Benchmark for delafossite LaCuO2 (R-3m)

Lattice constant c. Calculations give 16.82 Å with AM05, 17.18 Å with revPBE, 17.04 Å with HSE06 hybrid DFT, 16.95 Å with vdW-DF3-opt2, 16.87 Å with r2SCAN+D4, 17.18 Å with LAK, 17.46 Å with vdW-DF2, 16.55 Å with DFT-LDA, 16.83 Å with HSEsol, 17.03 Å with PBE0, 17.03 Å with DFT (PBE), 16.84 Å with r2SCAN+rVV10, 16.81 Å with DFT (PBEsol) and 16.89 Å with vdW-DF-cx. Measurements give 17.092 Å (delafossite) and 17.1 Å (diffraction).

Volume. Calculations give 18.57 Å³/atom with rVV10, 18.08 Å³/atom with HSE06 hybrid DFT, 18.09 Å³/atom with r2SCAN meta-GGA, 18.42 Å³/atom with MACE-MPA-0 (machine-learned potential), 17.93 Å³/atom with revPBE+D3(BJ)+U, 19.27 Å³/atom with vdW-DF, 17.61 Å³/atom with PBEsol+U, 18.37 Å³/atom with DFT (PBE), 18.3 Å³/atom with SevenNet-0 (machine-learned potential), 18.08 Å³/atom with PBE0, 18.04 Å³/atom with r2SCANh, 17.27 Å³/atom with DFT-LDA, 18.16 Å³/atom with MS1 and 17.79 Å³/atom with WC. Experiment gives 18.10 Å³/atom (diffraction).

Lattice constant a. Calculations give 3.797 Å with DFT-LDA, 3.876 Å with BEEF-vdW, 3.835 Å with PBE0, 3.841 Å with r2SCAN+D4, 3.826 Å with vdW-DF-cx, 3.809 Å with HSEsol, 3.827 Å with AM05, 3.841 Å with rev-vdW-DF2, 3.889 Å with revPBE, 3.843 Å with SCAN, 3.835 Å with HSE06 hybrid DFT, 3.821 Å with DFT (PBEsol), 3.866 Å with DFT (PBE) and 3.845 Å with r2SCAN meta-GGA. Measurements give 3.833 Å (delafossite) and 3.83 Å (diffraction).

Bulk modulus. Calculations give 119.3 GPa with DFT-LDA, 107 GPa with r2SCAN+U, 107 GPa with HSE06 hybrid DFT, 115 GPa with PET-OMAD-S (machine-learned potential), 108.8 GPa with the RPA on the bulk modulus (on r2SCAN's orbitals), 108 GPa with r2SCAN meta-GGA, 110 GPa with r2SCAN+U+rVV10, 110 GPa with DFT (PBEsol) and 111 GPa with r2SCAN+rVV10. Experiment gives 154 GPa (delafossite, powder, 298 K, 3rd-order Birch-Murnaghan fit, high-pressure XRD).

Highest zone-center phonon (calculated without LO-TO splitting). Calculations give 674 cm⁻¹ with DFT-LDA, 663 cm⁻¹ with HSE06+D3, 635 cm⁻¹ with vdW-DF3-opt2, 617.8 cm⁻¹ with revPBE+D3(BJ)+U, 621 cm⁻¹ with DFT (PBE), 644 cm⁻¹ with PBE0, 642 cm⁻¹ with HSE06 hybrid DFT, 649 cm⁻¹ with PBEsol, harmonic, on the crystal relaxed again in that, 628 cm⁻¹ with LAK, 627 cm⁻¹ with rev-vdW-DF2, 649 cm⁻¹ with MS2, 651 cm⁻¹ with r2SCAN meta-GGA, 617.5 cm⁻¹ with optPBE-vdW and 648.4 cm⁻¹ with DFT (PBEsol). Measurements give 652 cm⁻¹ (3-layer polytype, powder, Raman).